Co3TeO6 (C2/c): theory against experiment

Volume
- calculated, r²SCAN+U: 11.31 Å³/atom
- lab: 11.28 Å³/atom (292 K, diffraction)